{"formula": "Ag2CaS2", "sg": "P-3m1", "case": "Zn dopant on an Ag site, 1 in 18", "xc": "DFT-PBEsol", "ΔE_sub [eV]": 0.27}
{"formula": "rhombohedral KNbO3", "sg": "R3m", "xc": "DD-r2SCANH", "calculated widest gap in the density of states around E_F [eV]": 3.963, "calculated E_LUMO − E_HOMO [eV]": 3.963}
{"formula": "Mo3W2Nb2", "sg": "C2/m", "xc": "DFT-PBEsol", "atomic volume [Å³ per atom]": 16.0}
{"formula": "α-V2O5", "case": "Li dopant on a vanadium site, 1 in 8", "xc": "DFT (r2SCAN)", "total magnetization of the cell [μ_B]": 2, "largest on-site spin moment [μ_B]": 0.713}
{"formula": "Cu4Be2SiGeSe8", "sg": "Imm2", "xc": "PET-OMAD-S (machine-learned potential)", "bulk modulus K [GPa]": 68}
{"formula": "Mg2BaS3(010) surface", "sg": "Immm", "case": "7.7 Å film", "xc": "DFT-PBEsol", "surface energy γ [J/m2]": 0.51}
{"formula": "FePO4", "sg": "C2221", "xc": "hybrid DFT (HSE06)", "remark": "not the ground state", "calculated widest gap in the density of states around E_F [eV]": 4.174, "calculated E_LUMO − E_HOMO [eV]": 4.174, "largest on-site spin moment [μ_B]": 4.049, "measured": "FePO4 (Pnma): ordered moment 4.15 μB (for Fe, at 2 K, by neutron diffraction, on a powder)"}
{"formula": "Al3InCd2O8", "sg": "Cm", "case": "Ag dopant on a Cd site (site 2 of 2), 1 in 4", "xc": "DFT (LDA)", "total magnetization of the cell [μ_B]": 1, "largest on-site spin moment [μ_B]": 0.320}
{"formula": "tetragonal ReFeSr2O6(100) surface", "case": "8.3 Å film", "xc": "hybrid DFT (HSE06)", "remark": "doubtful", "largest on-site spin moment [μ_B]": 4.021}
{"formula": "Ni12Gd2As7", "sg": "P-6", "case": "Sc dopant on a Gd site (18-fold site), 1 in 4", "xc": "DFT-PBEsol", "lattice parameter a [angstrom]": 9.224, "unit-cell edge length c [angstrom]": 3.777, "average distance from the dopant site to its 18 nearest neighbors [angstrom]": 3.045, "ΔV_atom/V_atom [%]": -0.907}
{"formula": "PtTe5", "sg": "Cmmm", "case": "Au dopant on a Pt site, 1 in 6", "xc": "optPBE-vdW", "remark": "doubtful: it includes the strain energy of another functional's geometry", "ΔE_sub [eV]": 0.62}
{"formula": "Bi2Sb2S3Te3", "sg": "P2/m", "xc": "r2SCAN+D4", "remark": "doubtful: the gap is so narrow that the bands may be inverted", "direction-averaged hole mass m_h (harmonic mean) [m_0]": 0.212}
{"formula": "2H-SiC", "case": "Au dopant on a Si site, 2.78% Au", "xc": "hybrid DFT (HSE06)", "remark": "doubtful: the moment doesn't fit the electron count, so bands are partly filled on this k-mesh", "calculated widest gap in the density of states around E_F [eV]": 1.637, "calculated E_LUMO − E_HOMO [eV]": 0.000, "total magnetization of the cell [μ_B]": 1.5, "largest on-site spin moment [μ_B]": 0.314, "measured": "undoped SiC (2H, P63mc): band gap 3.3 eV (indirect)"}
{"formula": "SrCa2Zn3", "sg": "P4/mmm", "case": "(110) surface, 5.2 Å film", "xc": "BLYP", "density of states within about 0.2 eV of the Fermi energy [states/eV per atom]": 0.583}
{"formula": "AuSrAs", "sg": "P-6m2", "xc": "DFT-PBEsol", "atomic volume [Å³ per atom]": 24.1}
{"formula": "W5Ti2", "sg": "R-3m", "xc": "HSEsol", "density of states within about 0.4 eV of the Fermi energy [states/eV per atom]": 0.658}
{"formula": "Al3Cr2(110) surface", "sg": "P4_132", "case": "9.1 Å film", "xc": "DFT (r2SCAN)", "work function φ [eV]": 4.24}
{"formula": "ScHfZr6", "sg": "Amm2", "case": "neutral Hf vacancy, 32-atom cell, from the pure elements", "xc": "DFT-PBEsol", "ΔE_f [eV]": 2.50}
{"formula": "Ca2Ir3Si", "sg": "R-3m", "case": "neutral H interstitial, 24-atom cell", "xc": "DFT (r2SCAN)", "max. displacement of host atoms [angstrom]": 0.104}
{"formula": "Cu4Au2Pt", "sg": "I4/mmm", "case": "Ag dopant on a Pt site, 1 in 4", "xc": "HISS", "density of states within about 0.4 eV of the Fermi energy [states/eV per atom]": 0.214}
{"formula": "Ga2In3P4Sb(010) surface", "sg": "Cm", "case": "4.1 Å film", "xc": "HISS", "calculated minimum direct energy gap [eV]": 2.583}
{"formula": "ordered YP0.8Sb0.2(11-20) surface", "sg": "R-3m", "case": "6.0 Å film", "xc": "DFT-PBEsol", "calculated band gap [eV]": 0.00}
{"formula": "BaCuN", "sg": "P42/mmc", "case": "neutral Cu vacancy, 24-atom cell, from the pure elements", "xc": "DFT (r2SCAN)", "ΔE_f [eV]": 1.06}
{"formula": "BiCuSF2", "sg": "Cmcm", "xc": "DFT-PBEsol", "bulk modulus K [GPa]": 48}
{"formula": "CdBr2", "sg": "P63mc", "case": "sheet, 4 layers", "xc": "rVV10", "cleavage energy E_cl [J/m2]": 0.27}
{"formula": "MgCa2Ba", "sg": "C2/m", "case": "Y dopant on a Ba site, 1 in 8", "xc": "hybrid DFT (HSE06)", "density of states within about 0.4 eV of the Fermi energy [states/eV per atom]": 0.901}
{"formula": "NiNaO2", "sg": "P2_1/c", "xc": "PBEsol+U+SOC", "largest on-site spin moment [μ_B]": 0.979, "magnitude of the largest atomic orbital magnetic moment [μ_B]": 0.079, "measured": "NiNaO2 (monoclinic Jahn-Teller distorted layered structure, C2/m): ordered moment 1 μB (powder, for Ni, neutron diffraction)"}
{"formula": "RuTaSi(010) surface", "sg": "Pnma", "case": "5.8 Å film", "xc": "DFT-PBEsol", "surface energy γ [J/m2]": 3.11}
{"formula": "NbMo2TiC4", "sg": "P-1", "case": "neutral Nb-on-Mo antisite defect, 32-atom cell, from the pure elements", "xc": "PET-OMat-S (machine-learned potential)", "ΔE_f [eV]": -0.99}
{"formula": "NiZr2S4(010) surface", "sg": "Cm", "case": "3.6 Å film", "xc": "DFT-PBEsol", "electron affinity [eV]": 4.47}
{"formula": "RbHS", "sg": "P2_1/m", "xc": "evGW0@r2SCAN", "calculated minimum direct energy gap [eV]": 5.881}
{"formula": "Zn5Co6Hf", "case": "(010)-cut slab, about 12 Å thick ({110} on the underlying cubic axes), with In for the outermost Zn", "xc": "HISS", "calculated band gap [eV]": 0.00}